DFT results

DFT-PBE predicts that Ba2YCu5S6 in C2/m (+1.5% biaxial strain in the (100) plane) has a maximum distance from Y to its first-shell neighbors of 2.784 Å and an ε_⊥ (normal to the (100) plane) of -1.377 %. PBE+D3(BJ) predicts that MoSSe in #156 (-1.5% equibiaxial strain in (0001)) has a volume per atom of 18.0 Å³/atom. vdW-DF-cx predicts that ordered Rb2Zn0.5Hg0.5Cl4 in #6 (lattice parameters set to Cs4ZnHgCl8 values) (remark: doubtful) has a harmonic average of the effective mass of holes over crystal directions of 1.258 m_e. GLLB-SC predicts that TiSn2S5Se in #156 has a harmonic average of the effective mass of holes over crystal directions of 0.242 m_e. DFT-PBEsol predicts that Al2PSb in P3m1 has a formation energy per atom of -0.27 eV/atom. Experimentally, unstrained NiO (Fm-3m) has a volume of 9.11 Å³/atom (diffraction). DFT-PBE predicts that nickel oxide in #166 (+1.5% equibiaxial strain in (0001)) has a volume per atom of 9.3 Å³/atom. MACE-MPA-0 (machine-learned potential) gives CoAgSi2 in #31 (P = 3 GPa) a volume per atom of 13.8 Å³/atom. MACE-MPA-0 (machine-learned potential) predicts that Co2PdNi in R-3m (-1% biaxial strain in the (0001) plane) has a strain energy per atom of 3.110 meV per atom and a half-trace of the in-plane stress tensor (compression negative) of -4.162 GPa. DFT (LDA) predicts that ordered AlP0.5As0.25Sb0.25 in #25 (P = 1.5 GPa) has a volume per atom of 22.0 Å³/atom. DFT-PBE predicts that TaWS4 in #187 has a N(E) within ~0.2 eV of E_F of 0.385 states/eV per atom. DFT (r2SCAN) gives MoTiS4 in #65 a volume per atom of 19.1 Å³/atom. Measurements on Co (Fm-3m) find a volume of 11.17 Å³/atom (diffraction). SCAN predicts that cobalt in #225 (treated as non-magnetic) has a volume per atom of 9.9 Å³/atom. DFT-PBEsol gives Zn2STe in P3m1 (-0.75% biaxial strain in the (11-20) plane) a lowest optical-branch frequency at the BZ center (negative for an imaginary mode) of 44.78 1/cm. HSE06@PBE gives ordered In0.5Al0.5P0.5Sb0.375As0.125 in #160 a calculated minimum direct energy gap of 0.792 eV. MACE-MPA-0 (machine-learned potential) predicts that lithium bismuthate in #167 has a B_0 of 105 GPa. DFT-PBE gives Mn6RuPtN2 in #123 (-1% equibiaxial strain in (110)) (remark: doubtful) an a-axis lattice constant of 3.880 Å, a c-axis length of 7.677 Å, a theoretical density of 9.395 g/cm³, an average nearest-neighbour interatomic distance of 2.079 Å, a shortest center-to-vertex distance in the N coordination polyhedron of 1.913 Å and a maximum distance from N to its first-shell neighbors of 1.945 Å.